* PdAg3 (space group P63/mmc): PET-MAD-S 1.6 (machine-learned potential) enthalpy of formation -0.1 eV per atom
* Hf-Cu-Al compound HfCu₂Al (space group P6₃/mmc, No. 194): PET-OMat-S (machine-learned potential) enthalpy of formation -0.3 eV per atom
* tungsten molybdenum aluminum nitride (WMo₂AlN₄) (space group P3m1, No. 156): r2SCAN+SOC (remark: doubtful: it includes the strain energy of another functional's geometry) enthalpy of formation -0.5 eV per atom
* nickel boride (NiB) (space group I4₁/amd, No. 141): TM (remark: doubtful: it includes the strain energy of another functional's geometry) enthalpy of formation -0.3 eV per atom; vs measured: NiB (Cmcm): formation enthalpy = -46 kJ/mol (quoted from thermochemical reference data)